Computed values

| Compound | Space group | Functional | Atomic volume [Å³ per atom] | experiment |
|---|---|---|---|---|
| Pt2B | P63/mmc | HSE06+D3 | 12.2 | - |
| CsTmZnTe₃ | #63 | LDA | 32.6 | volume = 34.86 Å³/atom (153 K, diffraction) |
| trirutile CoSb₂O₆ | - | vdW-DF2 | 12.4 | volume = 11.14 Å³/atom (diffraction) |
| C16 CuAl₂ | - | LDA | 14.0 | volume = 14.96 Å³/atom (diffraction) |
| B1 RbF | - | HSE06 | 23.1 | volume = 22.43 Å³/atom (diffraction) |
| cubic Laves phase YFe₂ | - | MACE-MPA-0 (a learned potential that was trained on PBE), at its own relaxed structure and not DFT's | 16.3 | - |
| Ca₂Fe₂O₅ | #62 | BLYP | 13.0 | volume = 12.40 Å³/atom (diffraction) |
| skutterudite RhSb₃ | - | r2SCAN | 25.2 | volume = 24.59 Å³/atom (diffraction) |
| Ba₄Ru₃O₁₀ | #64 | vdW-DF-cx | 14.4 | - |
| HoFeO3 | Pnma | PBE | 11.3 | volume = 11.22 Å³/atom (diffraction) |
| Magnéli phase Ti₄O₇ | - | r²SCAN+U | 10.7 | volume = 10.57 Å³/atom (diffraction) |
| Cs2CrO4 | Pnma | rVV10 | 21.0 | volume = 20.71 Å³/atom (diffraction) |
| CsYZnSe₃ | #63 | r2SCAN | 30.5 | volume = 29.82 Å³/atom (153 K, diffraction) |
| TlSe-type TlInSe₂ | - | r²SCAN+rVV10 | 27.9 | volume = 27.90 Å³/atom (diffraction) |
| SmPd2Al3 | P6/mmm | revPBE | 18.4 | volume = 17.76 Å³/atom (diffraction) |
| α-AgGaO₂ | #166 | BLYP | 13.0 | AgGaO2 (Pna21): volume = 13.59 Å³/atom (293 K, diffraction) |
| pyrite-type MnTe₂ | #205 | PET-OMATPES (a learned potential that was trained on r²SCAN), at its own relaxed structure and not DFT's | 28.6 | volume = 27.89 Å³/atom (diffraction) |
| Bi2Fe4O9 | Pbam | HSE06 | 13.7 | volume = 13.43 Å³/atom (diffraction) |
| VCo₃ | #194 | B3LYP | 12.7 | VCo3 (P6/mmm): volume = 11.21 Å³/atom (diffraction) |
| MgIn2S4 | Imma | PBE | 22.8 | MgIn2S4 (Fd-3m): volume = 21.80 Å³/atom (diffraction) |
| o-SiP | - | LDA | 19.4 | volume = 20.64 Å³/atom (293 K, diffraction) |
| pyrite-type OsTe₂ | - | revPBE+D3 | 21.6 | volume = 21.81 Å³/atom (diffraction) |
| α-MnS | Fm-3m | r²SCAN+rVV10 | 17.0 | volume = 17.82 Å³/atom (diffraction) |
| hauerite (MnS₂) | #205 | PET-OMATPES (a learned potential that was trained on r²SCAN), at its own relaxed structure and not DFT's | 19.0 | volume = 18.76 Å³/atom (diffraction) |